compound & space group & case & method & remark & result & expt. \\
\hline
monoclinic Pt$_3$Cu$_4$ & C2/m & - & r2SCAN & - & lattice constant a 11.10 angstrom; lattice parameter b 2.731 angstrom; length of lattice vector c 6.483 angstrom; ρ 15.04 g/cc; average nearest-neighbour interatomic distance 2.573 angstrom; conventional-cell β 109.4 degrees & - \\
rhombohedral Rb$_5$AgAs$_2$ & R$\bar{3}$m & selenium atom occupying an arsenic lattice site, 1 in 8 & r2SCAN & - & lattice constant a 5.994 angstrom; length of lattice vector c 28.41 angstrom; mean nearest-neighbor distance d$_{NN}$ of the dopant site 2.619 angstrom; per-atom volume change ΔV/V$_0$ 1.529 % & - \\
D024 ZrPd3 & P63/mmc & - & r2SCAN & - & lattice constant a 5.648 angstrom; length of lattice vector c 9.287 angstrom; ρ 10.62 g/cc; average nearest-neighbour interatomic distance 2.806 angstrom; minimum atomic pair distance r$_{min}$ 2.775 angstrom & a = 5.612, c = 9.235 Å \\
tetragonal Ba$_2$As & I4/mmm & lead atom occupying an arsenic lattice site, 1 in 10 & r2SCAN & - & lattice constant a 5.080 angstrom; length of lattice vector c 18.09 angstrom; average distance from the dopant site to its 9 nearest neighbors 3.629 angstrom; per-atom volume change ΔV/V$_0$ 2.421 % & - \\
tetragonal Mg$_3$Ge$_2$ & P4$_3$2$_1$2 & - & r2SCAN & - & lattice constant a 5.307 angstrom; length of lattice vector c 13.95 angstrom; ρ 3.690 g/cc; average nearest-neighbour interatomic distance 2.706 angstrom; minimum atomic pair distance r$_{min}$ 2.604 angstrom & - \\
RuPdAl2 & Cmmm & - & r2SCAN & - & lattice constant a 4.292 angstrom; lattice parameter b 4.295 angstrom; length of lattice vector c 5.927 angstrom; ρ 7.947 g/cc; average nearest-neighbour interatomic distance 2.581 angstrom; average nearest-neighbor distance around Al (CN = 14) 2.782 angstrom & - \\
BaSi6 & Cmcm & - & r2SCAN & - & lattice constant a 4.482 angstrom; lattice parameter b 10.40 angstrom; length of lattice vector c 12.05 angstrom & a = 4.479, b = 10.368, c = 11.963 Å (293 K, diffraction, on the paper's own axes) \\
Sc2TiRh5B2 & P4/mbm & P substituting for B, 1 in 8 & r2SCAN & - & lattice constant a 9.261 angstrom; length of lattice vector c 3.171 angstrom; average distance from the dopant site to its 6 nearest neighbors 2.346 angstrom; per-atom volume change ΔV/V$_0$ 1.580 % & - \\
tetragonal Sr$_3$Sn$_4$Sb & I4/mcm & - & PBEsol & - & lattice constant a 8.834 angstrom; length of lattice vector c 12.53 angstrom & - \\
monoclinic KMnCl$_3$ (potassium manganese chloride) & P2$_1$/m & - & HSE06 & not the ground state & lattice constant a 7.534 angstrom; lattice parameter b 5.287 angstrom; length of lattice vector c 8.557 angstrom; ρ 2.064 g/cc; average nearest-neighbour interatomic distance 2.530 angstrom; conventional-cell β 108.9 degrees & KMnCl3 (tetragonal perovskite): density 2.67 g/cm³ (flotation in toluene) \\
tetragonal Co$_2$Pt$_3$Ni & P4/mmm & iron atom occupying a cobalt lattice site (site 1 of 3), 25% Fe & r2SCAN & - & lattice constant a 2.691 angstrom; length of lattice vector c 22.14 angstrom; average distance from the dopant site to its 12 nearest neighbors 2.679 angstrom; per-atom volume change ΔV/V$_0$ 0.733 % & - \\
rhombohedral Sr$_3$GeN$_3$ & R$\bar{3}$ & - & r2SCAN & - & lattice constant a 9.693 angstrom; length of lattice vector c 9.813 angstrom; ρ 4.711 g/cc; average nearest-neighbour interatomic distance 2.204 angstrom; average nearest-neighbor distance around Ge (CN = 3) 1.923 angstrom & a = 9.665 Å (single crystal, single-crystal X-ray diffraction) \\